Calculated properties

We ran PBEsol on MnNb in Pm-3m and found that its calculated band gap is 0.00 eV.
When SrCa2PbTe2Se2 in P2/m is calculated with HSE06, the calculated band gap is 2.76 eV.
When Cu3Sc3SiSe8 in P-4 (under biaxial strain of -1.2% in the (001) plane) is calculated with HSE06, the calculated band gap is 2.29 eV.
When ScSCl in P-6m2 is calculated with HSE06+D3, the calculated band gap is 2.50 eV.
We ran r²SCAN0 on CsBi2F7 in Cmmm and found that its calculated band gap is 5.90 eV.
When K3LuBr6 in R3 is calculated with PBEsol, the calculated band gap is 4.55 eV.
As measured, unstrained Sr2TiO4 (Ruddlesden-Popper n=1 layered perovskite, tetragonal, I4/mmm) has a band gap of 3.33 eV (powder, UV-Vis diffuse reflectance). We ran WC on Ruddlesden-Popper distrontium titanate in I4/mmm (strained +2.4% in shear between [110] and [001]) and found that its calculated band gap is 1.99 eV.
When TaAgGa in P4/nmm is calculated with HSE06, the calculated band gap is 0.00 eV.
When Rb2BaPtO4 in I-4m2 is calculated with HSE03 (remark: doubtful), the calculated band gap is 0.22 eV.
We ran PBEsol on NaAgGa2Te4 in I-4 and found that its calculated band gap is 0.72 eV.
We ran HISS+SOC on GaAlIn2Sb4 in Cm and found that its calculated band gap is 0.82 eV.
When SrAuPdSi2 in I-4m2 is calculated with HSE12s+SOC, the calculated band gap is 0.00 eV.
Experiment gives RbLaS2 (R-3m) a band gap of 3.84 eV (doped, band edge in photoluminescence excitation). We ran HSE06 on RbLaS2 in R3m (using the CsLaS2 cell parameters) and found that its calculated band gap is 3.56 eV.
Experiment gives unstrained BeSe (F-43m) a band gap of 4.0 eV. When beryllium selenide (BeSe) in P4/nmm (+1% axial strain in the [100] direction) is calculated with r²SCAN+D3(BJ), the calculated band gap is 3.12 eV.
When Nb10CoIr in C2/m is calculated with HSE12s, the calculated band gap is 0.00 eV.
We ran PBEsol on GaAlN2 in Pmmn (strained +3% in shear between [010] and [001]) and found that its calculated band gap is 2.06 eV.
When BaMg2S3 in Immm is calculated with GW (G0W0@PBEsol), the calculated band gap is 3.18 eV.
We ran HSE06 on HfCrPt4 in Pmmm (remark: not the ground state) and found that its calculated band gap is 0.00 eV.
We ran HSE06 on Sn6SSeTe4 in P3m1 and found that its calculated band gap is 0.40 eV.
We ran PBEsol+D3(BJ) on Ga3P2As in P3m1 (under biaxial strain of +3% in the (0001) plane) and found that its calculated band gap is 0.66 eV.
We ran HSE06 on Mg2Ge2PBi3 in C2 (strained +6.75% in shear between [001] and [010]) and found that its calculated band gap is 0.24 eV.
We ran HSE06 on FrPtH in Cmcm and found that its calculated band gap is 1.36 eV.
As measured, GeSe2 (amorphous) has an optical gap of 2.2 eV (optical absorption). We ran WC on cristobalite-like GeSe2 in I-42d and found that its calculated band gap is 1.23 eV.
We ran DD-r²SCANH on Li2ThGeSe2S2 in P2/m and found that its calculated band gap is 1.75 eV.
Experiment gives In0.5Ga0.5N (alloy, wurtzite, P63mc) a band gap of 1.75 eV (film, 295 K, optical absorption). We ran HSEsol on InGaN2 in P-4m2 and found that its calculated band gap is 1.32 eV.
When K2SrTa2O7 (I4/mmm) at ambient pressure is measured, the band gap is 3.8 eV (powder, diffuse reflectance). We ran DSH on layered perovskite K2SrTa2O7 (P = 12 GPa) and found that its calculated band gap is 5.11 eV.
We ran HSE06 on Rb2TlInO4 in P2/m (-1% biaxial strain in the (010) plane) and found that its calculated band gap is 2.49 eV.
We ran HSE06 on Rb2Li2TeSe in Imma (ε = +2% along [001], all other strain components zero) and found that its calculated band gap is 2.96 eV.
When germanium(II) oxide (GeO) in P213 is calculated with LDA, the calculated band gap is 2.60 eV.
We ran BEEF-vdW on InGeSb in P213 and found that its calculated band gap is 0.00 eV.
When SrCaHf2N4 in P4mm (under biaxial strain of +1.6% in the (001) plane) is calculated with TASK, the calculated band gap is 2.50 eV.
In experiments on unstrained NiWO4 (wolframite, P2/c), the band gap is 2.97 eV. We ran PBEsol0 on monoclinic nickel(II) tungstate (under biaxial strain of +2% in the (001) plane) (remark: not the ground state) and found that its calculated band gap is 4.33 eV.